DFT results

DFT-LDA gives a sheet of WSTe in R3m, rhombohedral (2L) (remark: doubtful) a work function φ of 5.93 eV. r2SCAN+D3(BJ) predicts that a sheet of SnCuO<sub>2</sub> in P4mm, tetragonal (1L) (remark: doubtful) has a work function φ of 4.94 eV. r²SCAN predicts that a neutral O vacancy (site 1 of 2) in MgZnSn2O6 in R3 (40-atom cell, from the pure elements) has a formation energy of 4.28 eV. revPBE+D3(BJ) gives a (110) film of Ca<sub>2</sub>SrPBi (roughly 9 angstroms thick, using the ordered phase's crystallographic axes, outermost bismuth atoms replaced by antimony) an ionisation energy of 3.50 eV. revTPSS predicts that neutral V<sub>Cs</sub> in CaCsH<sub>3</sub> in R-3m, rhombohedral (-1% biaxial strain in the (111) plane of the ordered structure, 45-atom supercell) has a maximum atom-resolved spin moment of 0.019 μ_B. GGA-PBE predicts that η-Sn<sub>4</sub>Au(001) surface in Ccce, orthorhombic (6.5 Å thin film) has a density of electronic states g(E) within roughly 0.2 eV on either side of the Fermi level of 0.531 states/eV per atom. GGA-PBE gives L12 FePd<sub>3</sub>(111) surface in Pm-3m, cubic (8.8 Å thin film) (remark: doubtful: it includes the strain energy of another functional's geometry) a surface energy of 1.38 J/m2. GGA-PBE gives neutral V<sub>Mg</sub> in Ag<sub>2</sub>Mg in C2/m, monoclinic (simulation box of 36 atoms) a density of electronic states g(E) within roughly 0.4 eV on either side of the Fermi level of 0.325 states/eV per atom. GGA-PBE gives ordered Cs<sub>2</sub>Sb<sub>1.5</sub>P<sub>1.5</sub> in Cm, monoclinic an average electron effective mass of 0.69 m₀. GGA-PBE gives Bi<sub>2</sub>TiZr<sub>2</sub>Mg in Immm, orthorhombic a density of electronic states g(E) within roughly 0.2 eV on either side of the Fermi level of 0.657 states/eV per atom. GGA-PBEsol predicts that Pb<sub>3</sub>SeTe<sub>2</sub> in P-3m1, trigonal has an atomic volume of 31.7 A^3/atom. GGA-PBEsol gives Na3PSe4 in P-421c (remark: doubtful: it includes the strain energy of another functional's geometry) a formation enthalpy of -0.74 eV atom⁻¹. GGA-PBEsol gives ordered YGa<sub>2</sub>Sc<sub>0.5</sub>Al<sub>0.5</sub>N<sub>4</sub> in P3m1, trigonal a theoretical density of 5.066 g cm⁻³, an average distance from each atom to its closest neighbor of 1.985 Å, a lattice parameter a of 3.334 Å, a c of 21.82 Å, an average nearest-neighbor distance around Al (CN = 4) of 1.976 Å and an average nearest-neighbor distance around Sc (CN = 4) of 2.077 Å. HSE06@PBE predicts that a sheet of orthorhombic GeS (3L) has an electron affinity (EA) of 3.31 eV. In the lab, GeS (Pnma) shows an electron affinity of 4.11 eV (photoemission ionisation energy minus band gap). rev-vdW-DF2 predicts that a sheet of Mo2S3Se in P21/m (1 layer) has a harmonic mean of the directional hole effective masses of 0.621 m₀. AM05 gives a (110) film of GeNiSi (around 8 angstroms thick, outermost silicon swapped out for vanadium) a magnetization M of 0.27 μ_B/atom. GGA-PBE predicts that fcc Ni has an atomic volume of 10.9 A^3/atom. As measured, Ni (Fm-3m) has a volume of 10.94 Å³/atom (diffraction). vdW-DF2 gives WVO4 in P21 a density of electronic states g(E) within roughly 0.4 eV on either side of the Fermi level of 0.469 states/eV per atom. SevenNet-l3i5 (machine-learned potential) gives InAgTe<sub>2</sub> in I-42d, tetragonal a B<sub>0</sub> of 35 GPa. In experiments on it, the bulk modulus is 29.6 GPa (chalcopyrite). HSEsol gives ordered Sn<sub>0.25</sub>Si<sub>0.75</sub>(11-20) surface in R3m, rhombohedral (d<sub>slab</sub> = 4.0 Å, hydrogen termination) an ionisation energy of 5.51 eV. r2SCAN+rVV10 gives Ge<sub>P</sub> in TiPBr in P3m1, trigonal (1 of 9 replaced) a total magnetization of the cell of 1 μ_B and a maximum atom-resolved spin moment of 0.194 μ_B. r2SCAN+rVV10 gives a neutral Al vacancy in ZnAlInSe4 in I-4 (35-atom cell) a total magnetization of the cell of 3 μ_B and a maximum atom-resolved spin moment of 0.342 μ_B. r²SCAN predicts that Zr<sub>5</sub>HfN<sub>6</sub>(010) surface in C2/m, monoclinic (14.5 Å thin film) has a work function φ of 2.73 eV. HSE06@PBE predicts that zincblende GaN has a calculated bandgap energy of 3.02 eV. Experimentally, GaN (F-43m) has a band gap of 3.27 eV (zinc-blende, approximate value). r2SCAN+rVV10 gives Mo<sub>2</sub>WTaS<sub>5</sub>Se<sub>3</sub> in Pm, monoclinic (remark: doubtful) a density of electronic states g(E) within roughly 0.4 eV on either side of the Fermi level of 0.236 states/eV per atom. PET-OMAD-S (machine-learned potential) predicts that the (0001) surface of hexagonal-diamond Ge in P63/mmc (16.8 Å film, hydrogen-capped) has a surface energy referenced to the bulk and molecular H<sub>2</sub> of 0.270 J/m2. r²SCAN gives ZrGeTe(100) surface in P4/nmm, tetragonal (5.8 Å thin film) a surface energy of 1.34 J/m2. rev-vdW-DF2 predicts that PdTiSi<sub>2</sub>(010) surface in P2<sub>1</sub>/m, monoclinic (7.0 Å thin film) has a density of electronic states g(E) within roughly 0.2 eV on either side of the Fermi level of 0.609 states/eV per atom. rSCAN predicts that CaSrNa<sub>5</sub>P<sub>3</sub>(100) surface in I-4m2, tetragonal (7.4 Å thin film) (remark: doubtful: the cell's symmetry or starting geometry may have kept it from a lower structure) has a work function φ of 2.85 eV. r²SCAN predicts that ZnCd<sub>2</sub>SeTe<sub>2</sub> in Imm2, orthorhombic has a calculated bandgap energy of 1.05 eV. HSE gives ordered CdS<sub>0.5</sub>Se<sub>0.5</sub>(11-20) surface in P3m1, trigonal (8.4 Å thin film) a calculated E<sub>g</sub> (direct) of 2.732 eV. GGA-PBEsol gives neutral Y<sub>Al</sub> in Al<sub>2</sub>Y in Fd-3m, cubic (simulation box of 24 atoms) a density of electronic states g(E) within roughly 0.4 eV on either side of the Fermi level of 0.569 states/eV per atom.